r²SCAN+D3(BJ)+SOC run on K2LaSbTe3S (Pm) finished: directionally averaged hole effective mass (harmonic mean) = 0.910 m0
PBEsol run on CdGeZn2O4 (P2/m) finished: median of the energy distribution of optical transitions = 4.762 eV, directionally averaged hole effective mass (harmonic mean) = 0.646 m0
DD-r²SCANH run on C₇H₉NO₂S (P1), at 2 GPa finished: calculated E_g^dir = 6.531 eV
r2SCAN run on CaSn2O5 (C2/c) finished: m_e* = 0.32 m0
HSE06 run on CuGa₂Te₄ (I-42m), started as I-42m finished: calculated bandgap = 0.00 eV
r²SCAN-L run on Ti₃Rh₂In₃ (P-62m) finished: electronic DOS in a window of about ±0.2 eV centered on the Fermi energy = 0.574 states/eV per atom
rVV10 run on TiFe₂Ga (P4/mmm) (remark: without LO-TO splitting) finished: maximum zone-center phonon frequency (no LO-TO splitting) = 298 cm-1
r²SCAN+D4 run on β-acetonitrile (C₂H₃N), at 3 GPa finished: average volume per atom = 8.2 A^3/atom [measured: C2H3N (Cmc21) at ambient pressure: volume 10.74 Å³/atom (206 K, diffraction)]
PBEsol run on PbNb₆S₁₆ (Amm2), at 2 GPa finished: average volume per atom = 21.2 A^3/atom
HSE06 run on CsRbK₂Pt₂Te₄ (C2) finished: d_min(Pt–first shell) = 2.644 Å, d_max from Pt to its first coordination shell = 2.656 Å
SevenNet-0 (machine-learned potential) run on CuIn₂Bi (R3m) finished: G_H = 6.46 GPa, polycrystalline Young's modulus (Hill) = 18.54 GPa, C11 = 55.49 GPa, C12 = 43.47 GPa, C13 = 44.09 GPa, C33 = 54.76 GPa
PBEsol run on WCu₈ (I4/mmm) finished: average volume per atom = 11.9 A^3/atom
PET-OMat-S (machine-learned potential) run on Ca₂CoO₃ (C2/m) (remark: not the ground state) finished: bulk elastic modulus = 117 GPa
PBEsol+DMFT run on V₅W₂Cr (I4/mmm), at 12 GPa finished: largest paramagnetic-state d-shell local moment at long times = 0.280 Bohr magnetons, maximum equal-time d-shell moment = 1.980 Bohr magnetons, QP mass enhancement = 1.213
SevenNet-l3i5 (machine-learned potential) run on NdIrSb (I4₁md) finished: C44 = 5.17 GPa, Poisson's ratio (Voigt–Reuss–Hill average) = 0.439
OFR2 run on TiW₃C₂N₂ (P3m1) finished: electronic DOS in a window of about ±0.2 eV centered on the Fermi energy = 0.315 states/eV per atom, electron spin polarization in an energy window around E_F = -13.19 %, largest on-site spin moment = 0.497 Bohr magnetons
DSH run on C₄H₆O₄ (P2₁/c) finished: calculated E_g^dir = 8.575 eV
WC run on MnPt₇Si₂ (I4/mmm) finished: electronic DOS in a window of about ±0.2 eV centered on the Fermi energy = 0.432 states/eV per atom, electron spin polarization in an energy window around E_F = 7.76 %, largest on-site spin moment = 3.925 Bohr magnetons
WC run on rhombohedral bismuth (R-3m), +1.5% uniaxial strain along [11-20], other dimensions held finished: calculated bandgap = 0.00 eV [measured: unstrained Bi (R-3m): smallest direct gap 0.01 eV (semimetal, gap at L point, approximate)]
PBEsol run on Co₂NiGa (P4/mmm), on the lattice of Pt2NiGa finished: net magnetic moment μ = 0.78 μB/atom
rVV10 run on C2H6Cl2SO (P21) (remark: without LO-TO splitting) finished: maximum zone-center phonon frequency (no LO-TO splitting) = 3091 cm-1
r2SCAN run on V₆RuCo (Pm-3), -1% uniaxial strain along [001] finished: electronic DOS in a window of about ±0.2 eV centered on the Fermi energy = 0.772 states/eV per atom, energy difference ΔE with respect to the unstrained lattice = 1.463 meV atom⁻¹, uniaxial tensile stress (negative in compression) = -3.617 GPa
PBEsol run on MgPbP₂ (I-42d) finished: directionally averaged hole effective mass (harmonic mean) = 0.157 m0, median of the energy distribution of optical transitions = 2.623 eV
MS0 run on WZrSiGe3 (C2) finished: electronic DOS in a window of about ±0.2 eV centered on the Fermi energy = 0.252 states/eV per atom
PBEsol run on Ca₂MgNi₄Al₃ (P-4m2), +1.6% uniaxial strain along [001] (remark: doubtful) finished: electronic DOS in a window of about ±0.2 eV centered on the Fermi energy = 0.611 states/eV per atom
HSE06 run on RbHg₄P₃ (R-3m) (remark: doubtful: it includes the strain energy of another functional's geometry) finished: formation enthalpy = 0.03 eV per atom
HSE06 run on Rb₂LiAuH₆ (I4/mmm) (remark: doubtful: it includes the strain energy of another functional's geometry) finished: formation enthalpy = -0.16 eV per atom
r2SCAN run on Sc₂ZrTaN₄ (P2/m), +2.25% uniaxial strain along [001], other dimensions held finished: average nearest-neighbor distance ⟨d_NN⟩ = 2.243 Å, d_min(N–first shell) = 2.225 Å, d_max from N to its first coordination shell = 2.315 Å
vdW-DF3-opt2 run on Ba₂IrRhAs₂F₂ (P-4m2) finished: calculated bandgap = 0.00 eV
PBEsol run on Pt₂CoPdNi₄Si₄ (Amm2), +0.5% biaxial strain in the (001) plane finished: average volume per atom = 12.2 A^3/atom
PBEsol run on TaRh (P4/mmm) finished: formation enthalpy = -0.48 eV per atom
r2SCAN run on InCuPbS₃ (Cmcm) finished: unit cell dimension a = 3.855 Å, lattice parameter b = 12.62 Å, lattice parameter c = 10.36 Å, mass per unit volume = 6.353 g cm⁻³, average nearest-neighbor distance ⟨d_NN⟩ = 2.458 Å, d_min(S–first shell) = 2.251 Å